Compound  Space group  Case  measured  Method  Remark  Electron affinity [eV]
3R-MoSe2  R3m  sheet, 3 layers  -  optB86b-vdW  doubtful  4.13
chalcopyrite copper indium disulfide  I-42d  (110) slab, 9.9 Å thick  CuInS2 (chalcopyrite, I-42d): electron affinity 4.04 eV  PBE  -  4.50
InTeI  -  sheet  -  PW91  -  4.23
wurtzite cadmium(II) selenide  -  (10-10) slab, 3.7 Å thick  CdSe (hexagonal, P63mc): electron affinity 4.95 eV  LDA  -  4.09
C2 Si1 Zr1  P6_3mc  (10-10) slab, 11.5 Å thick  -  PBE  -  2.55
γ-gallium monoselenide  R3m  sheet, 2-layer slab  GaSe (phase not stated): electron affinity 3.35 eV  PBE+D3(BJ)  -  3.99
S1 Se1 Sn1  Cm  sheet, 1-layer slab  -  HSE06  doubtful  4.99
wurtzite zinc monoselenide  -  (10-10) slab, 7.0 Å thick  ZnSe (F-43m): electron affinity 4.06 eV  PBEsol+D3(BJ)  -  3.87
zinc-blende GaP  F-43m  (110) surface, 5.8 Å film  electron affinity 3.74 eV ((110) face, photoemission ionisation energy less the band gap)  HSE06@PBE  -  4.75
WMoTe4 (tungsten molybdenum telluride)  Pmma  sheet, 2-layer slab  -  rev-vdW-DF2  -  3.98
zinc-blende HfC  F-43m  (110) surface, 14.3 Å film  -  LDA  -  3.32
rock-salt silver monochloride  Fm-3m  (110) slab, 21.2 Å thick  AgCl (Fm-3m): electron affinity 3 eV  r²SCAN  -  4.32
Br1 Cl2 Fe2 I5 Mg2  -  sheet  -  r²SCAN  doubtful  4.98
MgZn3S3Se  Cm  (010) surface, 9.7 Å film  -  PBE+D3  -  3.24
ScZnInO4 (scandium zinc indium oxide)  R3m  (11-20) slab, 3.4 Å thick  -  PBE  -  3.71
As4 Ga5 P1  R3m  (11-20) slab, 6.0 Å thick  -  PBE  -  4.70
monoclinic gallium sesquiselenide  -  (010) slab, 11.7 Å thick  -  HSE06@PBE  -  3.78
Pb5 S4 Te1  R-3m  (11-20) slab, 8.6 Å thick  -  optB86b-vdW  -  3.60
Ge1 S4 Sc2  I-4m2  (100) slab, 5.2 Å thick  -  PBE  -  3.95
orthorhombic tridymite (silicon(IV) oxide)  C222_1  (110) slab, 4.3 Å thick  SiO2 (amorphous): electron affinity 0.9 eV (298 K)  PBEsol  -  2.89
Br1 Cl3 Mg2  C2/m  sheet, 1-layer slab  -  PBE+D3(BJ)  -  2.25
Al1 As4 Ga4 P1  Imm2  (100) slab, 8.0 Å thick  -  r²SCAN  doubtful: the k-points may have missed a band edge, or a crossing of bands  3.99
cuprite (red copper oxide)  -  (111) slab, 7.4 Å thick  Cu2O (Pn-3m): electron affinity 3.1 eV (approximate value)  PBEsol  -  4.31
tetradymite-type Sb2SeTe2  -  sheet, 3-layer slab  -  PBEsol+D3(BJ)  -  4.51
BiInSe3 (bismuth indium selenide)  C2/m  sheet, 2-layer slab  -  HSE06@PBE  -  5.01
Pb2 Se1 Te1  R-3m  (11-20) slab, 4.4 Å thick  -  HSE06  -  3.22
TiSn2S6  C2/m  sheet, 1 layer  -  optB88-vdW  -  6.12
stannic selenide  -  sheet  -  LDA  -  5.44
TiSiC2  R3m  (11-20) surface, 9.6 Å film  -  WC  -  3.51
diindium trioxide  C2/m  (100) slab, 11.6 Å thick  In2O3 (Ia-3): electron affinity 4.3 eV  r²SCAN  -  5.30
O4 Si1 Sn1  Cmmm  (010) slab, 9.8 Å thick  -  PBE  -  5.79
As1 Ga3 P1 Sb1  P3m1  (11-20) slab, 8.1 Å thick  -  PBEsol  -  4.08